Task: estimate the r²SCAN result for MoRu (11-20) (space group P-6m2) (t_film = 4.2 Å).
Answer: density of states within about 0.2 eV of the Fermi level 1.167 states/eV per atom

Task: estimate the GGA-PBEsol result for BCo2PW2 (010) (space group Pmn21) (t_film = 17.5 Å).
Answer: mean distance to the nearest neighbour 2.216 Å, distance between the film's outermost nuclei 17.27 Å and shortest distance between two atoms 2.035 Å

Task: estimate the GGA-PBE result for GaLi2Pd (110) (space group F-43m) (t_film = 10.6 Å).
Answer: work function 3.48 eV

Q: What does WC give for a thin (001)-oriented layer of Co3Pd2 (approximately 8 Å thick, {210} in cubic notation)?
A: The work function is 4.49 eV.

Q: What does optB88-vdW give for a 2D form of I2La2P (space group P-3m1) (number of layers: 3)?
A: The density of states within about 0.2 eV of the Fermi level is 0.358 states/eV per atom.

Q: What does GGA-PBE give for a neutral B vacancy (3-fold site) in B2NP (space group P3m1) (36-atom cell, from the pure elements) (remark: doubtful: it includes the strain energy of another functional's geometry)?
A: The formation energy is 0.58 eV.

Task: estimate the GGA-PBEsol result for Li2AuGa (space group F-43m).
Answer: volume 14.7 Å³/atom
As measured, it has a volume of 14.81 Å³/atom (diffraction).

Task: estimate the r²SCAN result for IrSi4Ti3 (space group Pm).
Answer: density of states within about 0.4 eV of the Fermi level 0.504 states/eV per atom

Task: estimate the WC result for a (010) slab of cotunnite (Cl2Pb) (t_film = 9.0 Å).
Answer: electron affinity 3.66 eV

Q: What does r2SCAN+D3(BJ) give for AlGaInP3 (010) (space group Cm) (t_film = 3.9 Å)?
A: The calculated band gap is 2.36 eV.

Task: estimate the PBE+D3(BJ) result for Ge substituting for P in wurtzite GaP (space group P63mc) (1 in 18) (remark: doubtful).
Answer: net spin moment of the cell 0.176 μB and largest spin moment on one atom 0.013 μB

Q: What does SCAN give for a neutral vacancy on the nitrogen sublattice (V_N) (site 4 of 6) in Al5GaN6 (space group Cm) (24-atom supercell, elemental reference states) (remark: doubtful: it includes the strain energy of another functional's geometry)?
A: The formation energy is 5.10 eV.

Q: What does GGA-PBEsol give for AlN (110) (space group F-43m) (t_film = 13.9 Å)?
A: The ionization potential is 5.69 eV.
In experiments on AlN (P63mc), the ionisation energy is 9.5 eV (air-exposed epitaxial film, unchanged after sputter and anneal, synchrotron ARUPS).

Task: estimate the GGA-PBE result for NbVO5 (space group Pmc21).
Answer: formation energy -2.45 eV/atom

Task: estimate the HSE06@PBE result for beta-I2Pt (001) (t_film = 13.4 Å).
Answer: ionization potential 6.37 eV

Task: estimate the GGA-PBEsol result for a neutral In-on-Al antisite in InAlSb2 (space group Pmn21) (32-atom cell).
Answer: calculated widest gap near the Fermi level 0.421 eV and calculated gap between filled and empty levels 0.421 eV